Computed values

With r²SCAN, we obtain for tetragonal ordered SrScIn0.75Ga0.25 (I4mm) (-1% uniaxial strain along [110]) a density of states within about 0.4 eV of the Fermi energy of 0.586 states/eV per atom, a ΔE vs. the undeformed cell of 0.626 meV/atom and a σ (uniaxial, tension positive) of -0.614 GPa.

With r2SCAN+D3(BJ)-ATM, we obtain for monoclinic SrAlSiO4F (C2/c) (remark: doubtful) a reciprocal of the direction-averaged inverse hole effective mass of 2.027 mₑ.

With PET-OMat-S (machine-learned potential), we obtain for orthorhombic MgCuO2 (Cmme) a volume of 9.7 Å³/atom.

With r2SCAN+D4, we obtain for orthorhombic sodium tetrafluoroborate (at 1.5 GPa) a computed direct band gap of 9.657 eV.

With r2SCAN+rVV10, we obtain for AlSnTe3 (P-31m) a reciprocal of the direction-averaged inverse hole effective mass of 0.528 mₑ.

With r²SCAN, we obtain for monoclinic CaH4O2BrCl (Cm) (on the lattice of SrH4O2BrCl) a computed direct band gap of 5.196 eV.

When unstrained SnS2 (CdI2 type (C6), P-3m1) is measured, the smallest direct gap is 2.88 eV (direct transition, optical absorption). With HSE06+D3(BJ), we obtain for 4H-tin disulfide (+2% biaxial strain in the (0001) plane) a computed direct band gap of 2.375 eV.

With PBEsol, we obtain for rhombohedral ordered SrSe0.5Te0.5 (R-3m) a computed Eg of 1.59 eV.

With rVV10, we obtain for trigonal CdGa2HfO6 (P-3m1) a lowest q = 0 optical phonon frequency ν_opt (minus sign if imaginary) of 65.68 1/cm.

When unstrained VS2 (P-3m1) is measured, the highest zone-centre phonon is 390 cm⁻¹ (powder, 5 K, far-infrared absorption in a CsI pellet). With MACE-MPA-0 (machine-learned potential), we obtain for cubic vanadium disulfide (VS2) (Pa-3) (on the lattice of MnS2) (remark: without LO-TO splitting) a highest optical phonon frequency at Γ of 420 1/cm.

With r²SCAN, we obtain for rhombohedral W2NiAl3 (R-3m) (-4.5% uniaxial strain along [0001], other dimensions held) (remark: without LO-TO splitting) a highest optical phonon frequency at Γ of 619 1/cm.

With r2SCAN+SOC, we obtain for monoclinic Zr4PdPtSi4 (C2/m) a density of states within about 0.4 eV of the Fermi energy of 0.528 states/eV per atom and an excess enthalpy over a mechanical mixture of Immm Zr2PtSi2 and Immm Zr2PdSi2 of -1.581 meV/atom.

With MN15-L, we obtain for orthorhombic HgP2 (Pna2_1) a computed Eg of 1.56 eV.

Calculations on PdNiCu4 (P4/mmm) with r²SCAN yield a computed Eg of 0.00 eV.

Calculations on scheelite-type BaWO4 (I41/a) (at 3 GPa) with r²SCAN yield a volume change of -4.229 %.

With r2SCAN+D3(BJ), we obtain for Mg3InAlS6 (R3m) a volume of 21.7 Å³/atom.

With TM, we obtain for trigonal CoPt2Si6 (P-3m1) an E_f of -0.49 eV atom⁻¹.

Calculations on orthorhombic Cs3AgO2 (Ibam) with r2SCAN+D3(BJ) (remark: doubtful) yield a reciprocal of the direction-averaged inverse hole effective mass of 2.834 mₑ.

With PBEsol, we obtain for cubic Ti3Ga (Pm-3n) (remark: without LO-TO splitting) a highest optical phonon frequency at Γ of 332 1/cm.

With r²SCAN, we obtain for rhombohedral ordered Mg0.5Zn0.5S (R3m) (-4.5% biaxial strain in the (0001) plane) a ΔE vs. the undeformed cell of 38.27 meV/atom and a mean in-plane stress σ∥ (positive = tensile) of -6.693 GPa.

Calculations on Ba2AgSb (R3m) with PBEsol yield a computed direct band gap of 0.703 eV.

With HSE06, we obtain for orthorhombic ordered BaCdZn0.5Hg0.5Au2 (C222) (remark: doubtful) a density of states within about 0.2 eV of the Fermi energy of 0.432 states/eV per atom.

With PET-OMAD-S (machine-learned potential), we obtain for TiTaNbIr (F-43m) a lowest q = 0 optical phonon frequency ν_opt (minus sign if imaginary) of 143.3 1/cm.

Calculations on tetragonal BaZn2GeGa (I4mm) with r²SCAN (remark: without LO-TO splitting) yield a highest optical phonon frequency at Γ of 178 1/cm.

With HISS+SOC, we obtain for orthorhombic Hf3TaC2N2 (Cmmm) a computed Eg of 0.00 eV.

With HSEsol, we obtain for Co2GaGe (Fm-3m) (+4.5% biaxial strain in the (001) plane, other dimensions held) a density of states within about 0.2 eV of the Fermi energy of 0.275 states/eV per atom, a spin polarization around the Fermi energy of -24.88 %, a max. atomic spin moment ms of 1.122 Bohr magnetons, a ΔE vs. the undeformed cell of 52.06 meV/atom and a mean in-plane stress σ∥ (positive = tensile) of 14.58 GPa.

Calculations on tetragonal CuIn2AsSe2 (I-4m2) (+1.5% biaxial strain in the (001) plane) with BEEF-vdW (remark: without LO-TO splitting) yield a highest optical phonon frequency at Γ of 203 1/cm.

Experimentally, unstrained Cu2HgSnS4 (I-42m) has a band gap of 0.9 eV (powder, diffuse reflectance). Calculations on stannite Cu2HgSnS4 (-1% uniaxial strain along [110]) with HISS yield a computed Eg of 1.41 eV.

Calculations on tetragonal TaTi3C2N2 (I4/mmm) with PET-OMAD-S (machine-learned potential) yield an elastic stiffness coefficient c44 of 135.1 GPa, a Poisson's ratio (Voigt–Reuss–Hill average) of 0.229, a speed of sound (longitudinal, polycrystalline) of 7.803 km s⁻¹, an isotropic aggregate VS of 4.628 km s⁻¹ and a Debye temperature ΘD from the average sound velocity of 710.8 K.

Calculations on triclinic Be2Al2Si2P5N (P1) (-3.6% uniaxial strain along [100]) with PBEsol yield a volume of 15.5 Å³/atom.

With PBEsol, we obtain for hexagonal Ti2As (P-62m) (remark: doubtful) a bulk resistivity at room temperature of 227.0 μΩ·cm.

Calculations on rhombohedral CsRb2InCl6 (R3) with HSE06 yield an E_f of -1.79 eV atom⁻¹.